Q: What does r2SCAN+rVV10 give for ordered Si3.5Ge0.5C3 (R3m) (at 8 GPa) (remark: doubtful: the k-mesh, or the interpolation on it, may be too coarse)?
A: The density of states within about 0.4 eV of the Fermi level is 0.132 states/eV per atom.

Q: What does r2SCAN give for SbGaP2 (P-4m2)?
A: The density of states within about 0.2 eV of the Fermi level is 0.428 states/eV per atom and the mean Fermi velocity is 5.584 10⁵ m/s.

Q: What does PBE give for O8V3W (Cmmm)?
A: The density of states within about 0.4 eV of the Fermi level is 0.462 states/eV per atom and the spin polarisation near the Fermi level is 76.77 %.

Q: What does PBEsol give for ordered Si0.5Ge0.5 (Pmma) (remark: doubtful)?
A: The mean electron effective mass is 0.27 electron masses.

Task: estimate the r2SCAN+rVV10 result for rock-salt NaBr (Fm-3m) (+1.2% biaxial strain in the (001) plane).
Answer: computed smallest direct gap 4.987 eV
When unstrained NaBr (Fm-3m) is measured, the band gap is 7.1 eV.

Q: What does PBEsol give for C4PbSi3 (P-43m)?
A: The formation energy is 0.30 eV per atom.

Q: What does PBEsol give for PdRuSi (P-62m)?
A: The density of states within about 0.2 eV of the Fermi level is 0.921 states/eV per atom, the spin polarisation near the Fermi level is -7.05 % and the largest spin moment on one atom is 0.180 μB.

Q: What does PBEsol give for AlCu2O4Sc (P-3m1)?
A: The mean electron effective mass is 0.60 electron masses.